LDA gives zincblende CdS in #216 (-0.5% biaxial strain in the (001) plane) an E_strained − E_unstrained of 0.339 meV/atom and an average in-plane stress (σxx + σyy)/2 (tensile > 0) of -0.257 GPa.
RPBE predicts that Ru4YLaSb4 in #12 (+1.5% uniaxial strain along [001], other dimensions held) has an electronic density of states near the Fermi level (within about 0.2 eV) of 0.477 states/eV per atom.
r2SCAN predicts that full-Heusler InNi2Ti (+1.5% biaxial strain in the (001) plane, other dimensions held) has a mean NN distance of 2.656 Å, a minimum first-shell coordination distance d_min of In of 2.656 Å and a d_max from In to its first coordination shell of 2.656 Å.
PBE gives AgIn in P-6m2 (+1% biaxial strain in the (11-20) plane) a cell volume per atom of 21.4 A^3/atom.
SevenNet-l3i5 (machine-learned potential) predicts that Ti2ScKO6 in #25 has a cell volume per atom of 12.9 A^3/atom.
LDA gives a nanosheet of BiSb3S6 (+0.8% biaxial strain in its plane) an electron affinity (EA) of 5.45 eV.
r2SCAN predicts that Al2Nb in #139 (at 3 GPa) has a cell volume per atom of 15.9 A^3/atom.
PET-OMat-S (machine-learned potential) gives K2TaNbO6 in P4/mmm (-2.4% uniaxial strain along [001]) a cell volume per atom of 13.0 A^3/atom.
PBE predicts that Ge2N2O in #36 (remark: doubtful: it includes the strain energy of another functional's geometry) has a formation energy of -0.47 eV per atom.
PBEsol predicts that Li6SbBi in #166 (+1% biaxial strain in the (0001) plane, other dimensions held) (remark: doubtful) has a mean electronic dielectric constant ε∞ of 11.36 and a zero-frequency electronic refractive index (directional average) of 3.371.
r2SCAN predicts that Mo3WSi8 in Immm (+1.5% biaxial strain in the (010) plane) has a d_max from Si to its first coordination shell of 2.661 Å and a strain perpendicular to the (010) plane of -0.482 %.
PET-MAD-S 1.6 (machine-learned potential) gives CuAgS in #63 (+2.25% biaxial strain in the (100) plane) a cell volume per atom of 18.4 A^3/atom. In the lab, unstrained CuAgS (Cmcm) shows a volume of 18.00 Å³/atom (diffraction).